First-principles data

crystal & space group & case & theory & remark & result & experiment \\
\hline
InGa2PAs2 & P3m1 & (11-20) surface, 6.1 Å film & HSE06 & - & ionization potential 5.5 eV & - \\
B2 SrCd (110) & - & thickness t = 16.9 Å & r2SCAN+D3(BJ) & doubtful: it includes the strain energy of another functional's geometry & surface energy 0.7 J/m² & - \\
FeNi2 (110) & I4/mmm, no. 139 & thickness t = 5.3 Å & PBE & - & density of states within about 0.2 eV of the Fermi level 1.177 states/eV per atom; largest spin moment on one atom 2.992 μB & - \\
CuInS2 & P63/mmc & (11-20) surface, 9.8 Å film & PBE & - & surface energy 0.3 J/m² & - \\
PbBr2 & Cmce, no. 64 & atomically thin sheet, 2-layer stack & LDA & - & cleavage energy 0.1 J/m² & - \\
Pt3PdGe2Si2 & Pm, no. 6 & Ga_Si defect (8-fold site), substituted fraction x = 1/8 & PBEsol & - & lattice constant a 5.689 Å; lattice constant b 3.601 Å; lattice constant c 6.051 Å; mean distance from the doped site to its 8 nearest neighbours 2.661 Å; change in volume per atom 0.162 % & - \\
2H-PbI2 & - & - & PBE+D3(BJ) & - & volume 42 Å³ per atom & volume = 41.79 Å³/atom (diffraction) \\
MgBe3O4 (010) & Cm, no. 8 & thickness t = 5.7 Å & PBEsol+D3(BJ) & - & electron affinity 1.7 eV & - \\
zinc-blende AlAs (110) & - & thickness t = 6.0 Å & PBE+D3 & - & electron affinity 5.0 eV & AlAs (F-43m): electron affinity = 3.5 eV (approximate value) \\
MnPtSe3S & - & atomically thin sheet & LDA & doubtful & electron affinity 5.6 eV & - \\
Ti3Ta3Al2C4 & P-3m1, no. 164 & Mo_Ta defect (6-fold site), substituted fraction x = 1/12 & PBEsol & - & substitution energy 1.1 eV & - \\
SnSiO4 & C2221, no. 20 & - & HSE06 & - & calculated smallest direct gap 4.814 eV & - \\
SeS3 & Im-3m, no. 229 & - & PW91 & doubtful: it includes the strain energy of another functional's geometry & energy of mixing from S and Se in the Pm-3m structure 9.765 meV/atom & - \\
Pt2GeSi & P21/m & (010) surface, 7.3 Å film & LDA & - & work function 4.9 eV & - \\
Na3PSe4 & P-421c, no. 114 & - & PBEsol & - & volume 24 Å³ per atom & - \\
LiCrPBr (11-20) & P3m1, no. 156 & thickness t = 7.0 Å & r2SCAN & - & ionization potential 4.9 eV & - \\